Mg2C3 (C2/m): calculated and measured properties

### Density
| source | value | notes |
|---|---|---|
| PBEsol | 2.607 g/cm³ | calculated |
| r2SCAN | 2.59 g/cm³ | calculated |
| HSE06 | 2.598 g/cm³ | calculated |
| experiment | 2.58 g/cm³ | β, monoclinic |

### Bulk modulus
| source | value | notes |
|---|---|---|
| PBEsol | 115 GPa | calculated |
| r2SCAN | 117 GPa | calculated |
| experiment | 103 GPa | powder, X-ray diffraction in a diamond anvil cell |